Calculated properties

scheelite ZrGeO4 / PBEsol / volume: 10.4 Å³ per atom [experiment: volume = 10.41 Å³/atom (diffraction)]
La3IrPt(110) surface (No. 12), slab thickness = 8.2 Å / r2SCAN+SOC (remark: doubtful: it includes the strain energy of another functional's geometry) / E_surf: 1.00 J/m^2
In2TeSe (R-3m), neutral Te-on-In antisite, 28-atom cell, from the pure elements / PET-MAD-S 1.6 (machine-learned potential) / formation energy: 1.23 eV
WRuNi2(100) surface (No. 139), slab thickness = 3.6 Å / WC / average DOS within approximately ±0.2 eV of the Fermi level: 0.922 states/eV per atom
ScRh6As4 (No. 187), As-site Sb (Sb_{As}) (9-fold site), 1/12 substitution / PBEsol / substitution energy: 0.55 eV
Mg2Cd3Se3Te2 (No. 160) / LDA / calculated Eg: 0.20 eV
YSc3In2N6 (No. 156), N-site S (S_{N}) (site 1 of 6), 1/24 substitution / HSE06 (remark: doubtful: it includes the strain energy of another functional's geometry) / substitution energy: 0.91 eV
BaScAuS3(010) surface (No. 11), slab thickness = 5.9 Å / HSE06 / ionisation energy: 5.08 eV